First-principles data

compound  space group  system  experimental value  method  cell volume per atom [A^3/atom]
TaNbCr$_4$  F$\bar{4}$3m, No. 216  +2% biaxial strain in the (001) plane  -  SevenNet-l3i5 (machine-learned potential)  14.2
Ta2Nb5N7  C2/m  -  -  PBE  10.8
Fe$_2$CoNiB$_2$  Fmm2, No. 42  -  -  LDA  8.2
MnZn$_3$  P4/mmm, No. 123  +0.8% biaxial strain in the (001) plane  unstrained MnZn3 (Pm-3m): volume 14.38 Å³/atom (diffraction)  PBEsol  13.1
AgCrTe2  R3m  +2% biaxial strain in the (0001) plane  -  PBE  27.1
GdNi  Cmcm, No. 63  -3.6% uniaxial strain along [001]  unstrained GdNi (Cmcm): volume 20.66 Å³/atom (diffraction)  MACE-MPA-0 (machine-learned potential)  20.6
B1 lead sulphide  -  -1.5% biaxial strain in the (001) plane  unstrained PbS (Fm-3m): volume 25.98 Å³/atom (200 K, diffraction)  PBE  26.3
BaSnO$_2$S  P4/mmm, No. 123  at 10 GPa  -  r²SCAN  16.6
8H-ZnS  P63mc  at 4 GPa  ZnS (8-layer polytype, P63mc) at ambient pressure: volume 19.71 Å³/atom (diffraction)  Stillinger-Weber (force field)  19.0
Sr$_2$ZrNbO$_6$  P4/mmm, No. 123  at 4.5 GPa  -  PBE  13.6
HfSiO4  F-43m  -1.5% biaxial strain in the (001) plane  unstrained HfSiO4 (I41/amd): volume 10.73 Å³/atom (diffraction)  PET-MAD-S 1.6 (machine-learned potential)  22.7
Ge$_3$Si  P3m1, No. 156  +1.5% biaxial strain in the (0001) plane  -  PET-OMat-S (machine-learned potential)  23.5